Computed values

- MnFe2Pt2Co5 (P4mm): vdW-DF2 magnetic moment per atom 1.7 μB per atom
- AgMnInTe3 (Cm), up-up-down spin configuration: r²SCAN magnetic moment per atom 0.3 μB per atom
- PrRuSi (P4/nmm): HISS magnetic moment per atom 0.8 μB per atom
- Fe2P2O7 (C2/m), -0.5% [010] uniaxial strain: TASK magnetic moment per atom 0.7 μB per atom
- BaIrPtO6 (P312): r²SCAN magnetic moment per atom 0.3 μB per atom
- SrOsF6 (R-3m): SCAN+rVV10 magnetic moment per atom 0.2 μB per atom
- VCoSb (F-43m), tetrahedral spin order: PBEsol magnetic moment per atom 0.0 μB per atom; vs expt.: VCoSb (C1_b half-Heusler, F-43m): saturation moment per atom = 0.06 μB
- Ga2CrTeO8 (Cmmm): PBEsol+U magnetic moment per atom 0.2 μB per atom
- wolframite-type NiMoO4, magnetic configuration: parallel: TASK magnetic moment per atom 0.3 μB per atom
- CrAu5 (Pm): BEEF-vdW magnetic moment per atom 0.0 μB per atom
- Mg2MnN3 (P-1), -3% strain along the [001] axis, no transverse cell relaxation: SOGGA11 magnetic moment per atom 0.0 μB per atom
- Mn2MoN (R3m), -1% isotropic strain within the (11-20) plane: HISS magnetic moment per atom 1.4 μB per atom
- NpRh2Ge2 (I4/mmm): HSE06 magnetic moment per atom 0.9 μB per atom
- CrRuCo4Al2 (R-3m): optB88-vdW magnetic moment per atom 0.9 μB per atom
- CoRu2PdGe4 (Pm): r²SCAN magnetic moment per atom 0.1 μB per atom
- Mn4AgAl5 (P4/mmm): TASK magnetic moment per atom 1.3 μB per atom
- MnFeCo3Ni3 (Cccm): vdW-DF2 magnetic moment per atom 1.5 μB per atom
- VSb3S8 (R-3m): r2SCAN+D3(BJ) magnetic moment per atom 0.2 μB per atom
- SrPdFeAs2 (F222): r²SCAN magnetic moment per atom 0.0 μB per atom
- Li2UO3 (C2/m): HSE12 magnetic moment per atom 0.3 μB per atom
- HfMnCoSn (F-43m), lattice parameters set to TiMnCoSn values: r²SCAN (remark: doubtful: the run may have ended in a false, metastable or unconverged electronic or spin state) magnetic moment per atom 0.9 μB per atom
- VAu4 (I4/m), spiral magnetic structure, 120° turn angle: PBEsol magnetic moment per atom 0.0 μB per atom; vs expt.: VAu4 (I4/m): saturation moment per atom = 0.2 μB (0 K, approximate value, ordered alloy)
- NaCrS2 (P-3m1), lattice parameters set to NaCrSe2 values: MGGAC magnetic moment per atom 0.8 μB per atom
- Gd3Pb7 (Cmmm): HSEsol magnetic moment per atom 2.1 μB per atom
- Mn2FeSn (P4/mmm): LDA magnetic moment per atom 1.5 μB per atom; vs expt.: Mn2FeSn (alloy, P63/mmc): saturation moment per atom = 1.045 μB (5 K, neutron powder diffraction)
- MgLa2Co2 (Cmmm): WC magnetic moment per atom 0.3 μB per atom
- MgMn4S3Se2 (R3m), lattice parameters set to MgCd4S3Se2 values: HSE06 magnetic moment per atom 2.0 μB per atom
- inverse Heusler Fe2CoGe, ε_biax = +2% in the (110) plane, all other strains zero: WC magnetic moment per atom 1.3 μB per atom; vs expt.: unstrained Fe2CoGe (F-43m): saturation moment per atom = 1.35 μB (polycrystal, 5 K, SQUID magnetometry at 5 T)
- Sr2VO4 (I4/mmm), lattice parameters set to Sr2SiO4 values: LDA magnetic moment per atom 0.1 μB per atom
- MnPtP (P4/nmm): BEEF-vdW magnetic moment per atom 0.7 μB per atom
- MnFe2Pt2Pd5 (P4mm), lattice parameters set to MnFe2Pt2Ni5 values: PBEsol magnetic moment per atom 0.8 μB per atom
- full-Heusler MnCo2Al: r²SCAN magnetic moment per atom 1.1 μB per atom; vs expt.: saturation moment per atom = 1.01 μB (L2_1 Heusler)